Calculations on RbPd2Se3 [P-3m1] with HSE06 yield a calculated minimum direct band gap of 1.35 eV.

With r2SCAN, we obtain for CdO7Si2Sr2 [P-421m, No. 113] a calculated minimum direct band gap of 4.42 eV.

With HSE06, we obtain for KCu3S2 (potassium copper sulfide) [C2/m, No. 12] a calculated minimum direct band gap of 1.62 eV. Experimentally, it has a band gap of 1.46 eV (powder, UV-vis absorption).

With HSE06, we obtain for selenium dioxide [Pna21, No. 33] a calculated minimum direct band gap of 4.43 eV.

With HSE06, we obtain for Rb4Cd5O7 [C2/c] a calculated minimum direct band gap of 2.02 eV.

Calculations on KGa5Sn8O16 [I-4] with HSE06 yield a calculated minimum direct band gap of 3.27 eV.

Calculations on alpha-LiNH2 [I-4] with HSE06 yield a calculated minimum direct band gap of 5.16 eV.

With HSE06, we obtain for RbZn4As3 [R-3m] a calculated minimum direct band gap of 0.64 eV. Experimentally, RbZn4As3 (P4/mmm) has a band gap of 0.58 eV (polycrystal, Arrhenius fit of intrinsic resistivity above 595 K).